{"formula": "SbF3", "sg": "Ama2", "xc": "HSE06+D3", "calculated smallest direct gap [eV]": 6.29}
{"formula": "marcasite-type osmium diantimonide", "xc": "MS2", "calculated smallest direct gap [eV]": 0.83}
{"formula": "2H-SnS2", "sg": "P-3m1", "case": "on the r2SCAN+rVV10 structure", "xc": "DD-RSH-CAM with spin-orbit coupling", "calculated smallest direct gap [eV]": 3.13, "experiment": "smallest direct gap = 2.88 eV (CdI2 type, single crystal, forbidden direct transitions, optical absorption)"}
{"formula": "Ba3Tb2P4S16", "sg": "Pbcn", "xc": "HSEsol", "remark": "4f levels left out", "calculated smallest direct gap [eV]": 3.34}
{"formula": "cubic thallium sesquioxide", "xc": "HSEsol", "calculated smallest direct gap [eV]": 0.33, "experiment": "band gap = 1.4 eV (degenerate n-type)"}
{"formula": "sodium magnesium fluoride", "sg": "Pnma", "xc": "PBE0", "calculated smallest direct gap [eV]": 10.02}
{"formula": "NaCl-type lanthanum phosphide", "case": "at the r2SCAN geometry", "xc": "PBE0", "calculated smallest direct gap [eV]": 1.10}
{"formula": "hexagonal lanthanum(III) oxide", "xc": "hybrid DFT (HSE06)", "calculated smallest direct gap [eV]": 5.40, "experiment": "La2O3 (C-form, Ia-3): optical gap = 5.6 eV (film, onset of strong absorption, UV absorption edge)"}
{"formula": "phenacite-type dilithium molybdate", "xc": "r2SCAN+rVV10", "calculated smallest direct gap [eV]": 4.85}
{"formula": "cerussite (lead carbonate)", "xc": "HSEsol", "calculated smallest direct gap [eV]": 4.66, "experiment": "band gap = 4.4 eV"}
{"formula": "antimony selenoiodide", "sg": "Pnma", "xc": "PBE0", "calculated smallest direct gap [eV]": 2.75}
{"formula": "VAgCs2S4", "sg": "Fddd", "xc": "r2SCAN-L", "calculated smallest direct gap [eV]": 1.66}
{"formula": "niobium pentaiodide", "sg": "P-1", "case": "geometry from r2SCAN plus rVV10 nonlocal correlation", "xc": "QSGW", "calculated smallest direct gap [eV]": 1.79}
{"formula": "hexagonal holmium manganite", "sg": "P63cm", "xc": "PBE0", "remark": "4f levels left out", "calculated smallest direct gap [eV]": 3.42, "experiment": "optical gap = 1.35 eV (powder, absorption edge)"}
{"formula": "Cs2MgGe3Se8", "sg": "P212121", "xc": "DFT (r2SCAN)", "calculated smallest direct gap [eV]": 1.97, "experiment": "band gap = 2.04 eV (orthorhombic)"}
{"formula": "γ-cuprous iodide", "xc": "revTPSS", "calculated smallest direct gap [eV]": 1.31, "experiment": "band gap = 2.95 eV (298 K)"}
{"formula": "calcium metaniobate", "sg": "Pbcn", "xc": "r2SCAN+D3", "calculated smallest direct gap [eV]": 4.27}
{"formula": "BiCsGeS4", "sg": "P21/c", "case": "geometry from r2SCAN plus rVV10 nonlocal correlation", "xc": "B3LYP", "calculated smallest direct gap [eV]": 3.14}
{"formula": "chalcopyrite ZGP", "xc": "DFT (r2SCAN)", "calculated smallest direct gap [eV]": 1.63, "experiment": "smallest direct gap = 2.37 eV (chalcopyrite, 300 K, A transition, pseudodirect material)"}
{"formula": "calcium zinc oxysulfide", "sg": "P63mc", "xc": "r2SCAN0", "calculated smallest direct gap [eV]": 5.10, "experiment": "band gap = 4.27 eV (powder, diffuse reflectance)"}
{"formula": "gold monoiodide", "sg": "P42/ncm", "xc": "r2SCAN-L", "calculated smallest direct gap [eV]": 2.13}
{"formula": "monticellite (calcium magnesium orthosilicate)", "xc": "DFT-PBE", "calculated smallest direct gap [eV]": 4.66}
{"formula": "MoI2", "sg": "Cmce", "xc": "r2SCAN0", "calculated smallest direct gap [eV]": 3.51}
{"formula": "thorium oxide", "sg": "Fm-3m", "case": "at the r2SCAN geometry", "xc": "DD-r2SCANH with spin-orbit coupling", "calculated smallest direct gap [eV]": 6.99, "experiment": "band gap = 5.5 eV (approximate)"}
{"formula": "Hg3Bi2S2Cl8", "sg": "C2/m", "xc": "hybrid DFT (HSE06)", "calculated smallest direct gap [eV]": 3.91, "experiment": "band gap = 3.26 eV (optical measurement)"}
{"formula": "CsSnI3", "sg": "Pnma", "xc": "PBE0", "remark": "it relaxed far from the starting structure", "calculated smallest direct gap [eV]": 1.82}
{"formula": "9R-barium ruthenate", "sg": "R-3m", "xc": "B3LYP", "calculated smallest direct gap [eV]": 1.34}
{"formula": "CdTl4I6", "sg": "P4/mnc", "case": "geometry from r2SCAN plus rVV10 nonlocal correlation", "xc": "G₀W₀@r2SCAN", "calculated smallest direct gap [eV]": 3.30, "experiment": "band gap = 2.8 eV"}
{"formula": "Bi2ZnB2O7", "sg": "Pba2", "case": "on the r2SCAN structure", "xc": "LC-ωPBE", "calculated smallest direct gap [eV]": 8.94}
{"formula": "barium nickel tantalate", "sg": "P-3m1", "xc": "hybrid DFT (HSE06)", "calculated smallest direct gap [eV]": 5.14}
{"formula": "KAg2SbS3", "sg": "P-1", "case": "on the r2SCAN structure", "xc": "HSE06 with spin-orbit coupling", "calculated smallest direct gap [eV]": 2.59}
{"formula": "perovskite potassium trifluorozincate", "sg": "Pm-3m", "xc": "HSE06+D3", "calculated smallest direct gap [eV]": 8.11}